DFT results

## Pb3S2Se [C2/c], -2.4% biaxial strain in the (001) plane
r2SCAN+rVV10 results
average volume per atom: 26.5 A^3/atom

## ScZrP2 [R-3m]
TM results
average volume per atom: 18.2 A^3/atom

## Cu3VS2Te2 [Cmm2]
PET-OMAD-S (machine-learned potential) results
enthalpy of formation: -0.41 eV/atom

## tetragonal Ba2As [I4/mmm]
HSE06 results
average volume per atom: 38.2 A^3/atom
expt.: volume 38.07 Å³/atom (diffraction)

## rhombohedral Ga2Al3PBi4 [R3m]
HISS results
average volume per atom: 28.9 A^3/atom

## CuAl4Si [R-3m]
PET-OMAD-S (machine-learned potential) results
remark: without LO-TO splitting
highest-frequency Γ mode without LO–TO splitting: 335 cm-1

## tetragonal AgInCl4 [I-4], under 6 GPa
PBEsol results
average volume per atom: 21.9 A^3/atom

## monoclinic BiNbO4 [C2/c], biaxial ε∥ = -1%, (001) plane
LC-ωPBE results
minimum optical phonon frequency ω_min at the Γ point (imaginary modes negative): 50.76 cm-1

## trigonal In6P3AsSb2 [P3m1], under uniaxial strain of -1.5% in the [1-100] direction
r2SCAN results
elastic strain energy: 1.307 meV per atom
σ_uniaxial (tensile > 0): -1.039 GPa

## Sc2S3 [Pbcn]
GW (G₀W₀@r2SCAN) results
computed VBM–CBM gap: 2.74 eV
expt.: Sc2S3 (Fddd): band gap 2.78 eV

## rhombohedral AlSiS [R-3m]
r2SCAN+rVV10 results
a-axis length: 3.699 Å
lattice parameter c: 32.55 Å
volumetric mass density: 2.250 g/cm³
nearest-neighbor distance averaged over all atoms: 2.328 Å

## tetragonal Ba3Lu2O7 [I4/mmm]
r2SCAN results
a-axis length: 4.280 Å
lattice parameter c: 21.86 Å
volumetric mass density: 7.245 g/cm³
nearest-neighbor distance averaged over all atoms: 2.292 Å
shortest bond length from Ba to its first coordination sphere: 2.585 Å
distance from barium to the furthest atom in its first coordination sphere: 3.039 Å

## rhombohedral In3GaAlN5 [R3m]
r2SCAN results
mh* (harmonic average over directions): 0.246 m_0

## monoclinic RbC2N2Br [C2/m]
PET-MAD-S 1.6 (machine-learned potential) results
minimum optical phonon frequency ω_min at the Γ point (imaginary modes negative): -60.03 cm-1

## orthorhombic Ca4RuIrRh2N4 [Fmmm]
PET-MAD-S 1.6 (machine-learned potential) results
G_Hill: 54.55 GPa
Young's modulus E in the Hill approximation: 141.2 GPa
max. Γ phonon freq. (computed cell): 852.0 cm-1
enthalpy of mixing ΔH_mix from the Pmmm end members Ca2IrRhN2 and Ca2RuRhN2: -8.776 meV per atom
polycrystalline Poisson's ratio ν (Hill average): 0.294
longitudinal wave speed cL in a polycrystal: 5.460 km s⁻¹

## rhombohedral ordered Zr0.25Ti0.75Te2 [R-3m], under uniaxial strain of -0.5% in the [1-100] direction
rVV10 results
remark: doubtful
density of states within about 0.4 eV of the Fermi energy: 0.516 states/eV per atom